Simulation summary

Crystal, Symmetry, Case, experiment, Theory, Remark, Result
In7GaAs4Sb4, #6, "tellurium-for-arsenic substitution (Te_{As}) (site 4 of 4), on 1 of 8 sublattice sites", -, r2SCAN, doubtful, substitution energy 0.15 eV
NiCuC4N4, -, "neutral carbon vacancy defect (Vac_{C}) in a sheet, supercell size: 20 atoms", -, HSE06, -, ionization potential 7.59 eV
Al5PAs4, #44, -, -, PET-MAD-S 1.6 (machine-learned potential), -, shear modulus (Hill average) 41.34 GPa; Young's modulus (Hill average) 103.6 GPa; Poisson's ratio (Hill average) 0.253; Vickers hardness (empirical estimate) 6.242 GPa; longitudinal speed of sound in a polycrystal 6.024 km/s; transverse speed of sound in a polycrystal 3.463 km/s
MgCd3Se2Te2, Cm, -, -, PBEsol, -, energy of formation -0.61 eV per atom
La5Ga2, #15, -, -, HSE06, doubtful: it includes the strain energy of another functional's geometry, energy of formation -0.35 eV per atom
ScTi3 (001), #59, 20.9 Å slab, -, r2SCAN, -, work function 3.42 eV
Ag2WSe4, -, "vanadium-for-tungsten substitution in a sheet, on 1 of 4 sublattice sites", -, PBEsol, -, calculated widest gap near the Fermi level 1.005 eV; calculated gap between filled and empty levels 0.000 eV
HfZrTi2Se8, #12, -, -, r2SCAN+D3(BJ), -, volume 23.6 Å³ per atom
Hf4CuP, #124, "palladium-for-copper substitution (Pd_{Cu}), on 1 of 4 sublattice sites", -, PBEsol, -, substitution energy -1.01 eV
Mg2Pt5AsP, #99, -, -, r2SCAN, -, density 13.00 g/cm³; mean distance to the nearest neighbour 2.514 Å; lattice constant a 4.121 Å; lattice constant c 8.497 Å; mean distance from P to its 5 nearest neighbours 2.298 Å; mean distance from As to its 5 nearest neighbours 2.389 Å
KFeMo2O8, #147, -, -, HSE06, -, lattice constant a 5.686 Å; lattice constant c 7.265 Å
In4AsSb3 (010), #12, 6.2 Å slab, -, HSE06, -, calculated band gap 0.00 eV
lanthanum copper oxytelluride (LaCuOTe), #129, "neutral tellurium vacancy defect (Vac_{Te}), supercell size: 32 atoms", "undoped LaCuOTe (P4/nmm): band gap 2.4 eV (powder, optical measurement)", DD-RSH-CAM, -, calculated widest gap near the Fermi level 1.844 eV; calculated gap between filled and empty levels 1.844 eV
calcium diiodide (CaI2), #166, "neutral calcium self-interstitial (Ca_{i}), supercell size: 36 atoms", undoped CaI2 (P-3m1): band gap 6.0 eV, HSE06+D3(BJ), -, calculated widest gap near the Fermi level 4.227 eV; net spin moment of the cell 0.000 μB; largest spin moment on one atom 0.031 μB
InGeTe, R-3m, "Sn substituting for In, 1 in 8", -, rVV10, -, substitution energy 0.57 eV
Hf3Cu4Si2, #189, -, -, r2SCAN-L, -, volume 15.0 Å³ per atom